PET-MAD-S 1.6 (machine-learned potential) predicts that ZnMoTa2 [No. 123] has a C44 of 77.84 GPa, a Hill-averaged Poisson ratio of 0.326, a longitudinal wave speed cL in a polycrystal of 4.532 km s⁻¹, a transverse wave speed cT in a polycrystalline solid of 2.305 km s⁻¹ and a Debye characteristic temperature from elastic data of 303.5 K. Measurements on unstrained GeBi4Te7 (P-3m1) find a band gap of 0.21 eV (powder, temperature dependence of resistivity in the intrinsic region). GW (G0W0 from PBEsol) predicts that GeBi4Te7 [No. 164] (-2.4% uniaxial strain along [11-20]) has a calculated smallest direct gap of 0.795 eV. TM gives InHfN2 [No. 123] an atomic volume of 12.3 Å³ per atom. GGA-PBEsol gives Ti2IrSi5 [C222] a resistivity ρ at 300 K of 95.1 μΩ-cm. r²SCAN gives GaAl3Sr2S4Se4 [No. 6] a static εr of 8.7. r²SCAN gives ordered ZnS0.75Se0.25 [No. 25] a lowest q = 0 optical phonon frequency ν_opt (minus sign if imaginary) of 69.97 cm^-1, an orientation-averaged phonon thermal conductivity at 300 K of 19.68 W m-1 K-1 and an orientation-averaged phonon thermal conductivity at 300 K for isotopically pure material of 20.82 W m-1 K-1. rev-vdW-DF2 gives ZnTeO4 [No. 13] (+3.6% biaxial strain in the (010) plane, other dimensions held) a calculated smallest direct gap of 0.862 eV. PET-MAD-S 1.6 (machine-learned potential) gives InAg4 [No. 12] (remark: doubtful) a VRH shear modulus G of 22.23 GPa, a Young's modulus (Voigt–Reuss–Hill average) of 60.87 GPa, a Hill-averaged Poisson ratio of 0.369, a longitudinal wave speed cL in a polycrystal of 3.278 km s⁻¹, a transverse wave speed cT in a polycrystalline solid of 1.494 km s⁻¹ and a Debye characteristic temperature from elastic data of 190.6 K. PET-OMAD-S (machine-learned potential) predicts that In5N2PAs2 [R3m] (+1.6% biaxial strain in the (0001) plane) has a strain energy of 4.497 meV/atom and an average in-plane stress (tensile positive) of 1.986 GPa. GGA-PBEsol gives CuTi5 [No. 65] a lowest q = 0 optical phonon frequency ν_opt (minus sign if imaginary) of 48.95 cm^-1. rVV10 predicts that Mo2V2SSe7 [No. 156] has a lowest q = 0 optical phonon frequency ν_opt (minus sign if imaginary) of 15.68 cm^-1. HSE06+D3 gives PdSe2Br6 [No. 2] (at 4 GPa) an atomic volume of 25.9 Å³ per atom. GGA-PBEsol predicts that SrBa3Ra2Se6 [No. 8] (remark: doubtful: it relaxed to a cell whose proportions differ from the given one's by over 8%) has a directionally averaged hole effective mass (harmonic mean) of 0.447 m₀, a VRH shear modulus G of 22.49 GPa, a Young's modulus (Voigt–Reuss–Hill average) of 56.76 GPa, a Γ-point frequency of the computational cell's topmost phonon branch of 157.9 cm^-1, a mixing energy relative to RaSr2Se3 and RaBa2Se3 in the P-3m1 structure of 4.808 meV/atom and a Hill-averaged Poisson ratio of 0.262. GGA-PBEsol predicts that Tl3ClBr2 [No. 164] has an atomic volume of 34.0 Å³ per atom. GGA-PBEsol predicts that Ba4PN [No. 10] (remark: doubtful) has a resistivity ρ at 300 K of 130.7 μΩ-cm. HSE predicts that In2SbTe [P4/mmm] (remark: doubtful: it includes the strain energy of another functional's geometry) has a formation energy of -0.21 eV atom⁻¹. HSE predicts that InLaOSe2 [No. 39] has a calculated smallest direct gap of 1.977 eV. r²SCAN gives TiNbCN [P4/mmm] a K0 of 301 GPa. PBEsol on HSE06 bands with spin–orbit coupling gives Ca2BaPAs [No. 99] a spherically averaged electron mobility μn (300 K) of 68.84 cm²/Vs, a μn (⊥ c, T = 300 K) of 69.56 cm²/Vs and a c-axis electron mobility μn (300 K) of 67.40 cm²/Vs. LDA gives GaB3N3P [No. 160] an atomic volume of 8.5 Å³ per atom. PET-OMAD-S (machine-learned potential) predicts that Ag2SrS2 [No. 164] has a K0 of 63 GPa. GGA-PBEsol gives CdIrSr2 [No. 8] a DOS near EF (about ±0.4 eV) of 0.617 states/eV per atom and a Γ-point frequency of the computational cell's topmost phonon branch of 182.2 cm^-1. PBEsol+SOC gives CuNbGe [I4/mmm] a DOS near EF (about ±0.2 eV) of 0.259 states/eV per atom. GGA-PBEsol predicts that ZnK4Sb2 [No. 166] has a formation energy of -0.40 eV atom⁻¹.